Simulation summary

[MACE-MPA-0 (machine-learned potential)] rhombohedral Ge₂NiPtSi₂ [R3̄m], +1.2% uniaxial deformation along [0001]: cell volume per atom = 16 Å³/atom
[r²SCAN+D3(BJ)] triclinic AlBr₂I [P1̄]: cell volume per atom = 38 Å³/atom
[PET-OMat-S (machine-learned potential)] hexagonal CdSe, under 4 GPa pressure: cell volume per atom = 28 Å³/atom [lab value: CdSe (P63mc) at ambient pressure: volume = 28.05 Å³/atom (diffraction)]
[HISS] tetragonal Pd₂PtSn [P4/mmm], -4.5% (001) biaxial strain: cell volume per atom = 15 Å³/atom
[SevenNet-0 (machine-learned potential)] ScTiFe4 [F-43m]: cell volume per atom = 13 Å³/atom
[MACE-MPA-0 (machine-learned potential)] monoclinic Pd₃S₃Se₂Te [Cm]: cell volume per atom = 20 Å³/atom
[WC] tetragonal Rh₃W [I4/mmm], under 5 GPa pressure: cell volume per atom = 14 Å³/atom [lab value: Rh3W (P63/mmc) at ambient pressure: volume = 14.00 Å³/atom (diffraction)]
[MS-B86bl] PtNi5 [P-6m2] (remark: doubtful: the cell isn't fully relaxed): cell volume per atom = 12 Å³/atom
[MS0] MgBiO3 [R3]: cell volume per atom = 13 Å³/atom
[PET-OMAD-S+D3(BJ) (machine-learned potential)] triclinic GaGeKSSe₃ [P1]: cell volume per atom = 26 Å³/atom
[GGA-PBEsol] trigonal C₂NaPdRb [P3m1]: cell volume per atom = 23 Å³/atom
[r²SCAN] rhombohedral N₂SnZn [R3̄m]: cell volume per atom = 11 Å³/atom
[r²SCAN] orthorhombic HNSr [Cmcm]: cell volume per atom = 15 Å³/atom
[GGA-PBEsol] Hg2Zn3Se4Te [R3m]: cell volume per atom = 26 Å³/atom
[r²SCAN] rhombohedral As₂Ba₃O₈ [R3̄m]: cell volume per atom = 16 Å³/atom [lab value: volume = 15.63 Å³/atom (diffraction)]
[MACE-MPA-0 (machine-learned potential)] orthorhombic Cs₂O₄PTl [Imm2]: cell volume per atom = 22 Å³/atom
[r²SCAN] Pd6AgAu3Sn2 [Cm]: cell volume per atom = 17 Å³/atom
[PET-OMat-S (machine-learned potential)] LaAuS2 [P21/m]: cell volume per atom = 32 Å³/atom
[GGA-PBEsol] monoclinic HfMoSi₄W₂ [Pm]: cell volume per atom = 15 Å³/atom
[GGA-PBEsol] 2H-AgGaO₂ [P6₃/mmc]: cell volume per atom = 12 Å³/atom [lab value: AgGaO2 (Pna21): volume = 13.59 Å³/atom (293 K, diffraction)]
[r²SCAN] orthorhombic B₂Ir₂RhSc [Cmmm]: cell volume per atom = 13 Å³/atom
[HSE] tetragonal Bi₂InOSc [P4/mmm]: cell volume per atom = 24 Å³/atom
[GAM] monoclinic Mg₃S₂SeTe₃Zn₃ [Cm]: cell volume per atom = 28 Å³/atom
[PET-MAD-S 1.6 (machine-learned potential)] orthorhombic AgCs₃F₄ [Immm]: cell volume per atom = 24 Å³/atom
[PET-OMat-S (machine-learned potential)] tetragonal IrTi₅ [P4/mmm]: cell volume per atom = 17 Å³/atom
[SevenNet-l3i5 (machine-learned potential)] monoclinic Au₂Ga₂SeTe₃ [C2], -1.2% (001) biaxial strain: cell volume per atom = 30 Å³/atom
[r²SCAN] MgB2Se3S [Cm]: cell volume per atom = 20 Å³/atom
[SCAN+rVV10] Li2InGaSe4 [I-4], at 6 GPa: cell volume per atom = 22 Å³/atom
[MACE-MPA-0 (machine-learned potential)] monoclinic O₆PdPt₂Rh₃ [C2/m]: cell volume per atom = 12 Å³/atom
[HSE] hexagonal Hf₂NSc [P6₃/mmc], -1.2% uniaxial deformation along [112̄0]: cell volume per atom = 18 Å³/atom
[MACE-MPA-0 (machine-learned potential)] LuTiNO2 [I212121]: cell volume per atom = 12 Å³/atom
[MACE-MPA-0+D3(BJ) (machine-learned potential)] GeSe2O6 [P21/c], -0.5% biaxial strain in the (100) plane (remark: doubtful: it relaxed to a cell whose proportions differ from the given one's by over 8%): cell volume per atom = 14 Å³/atom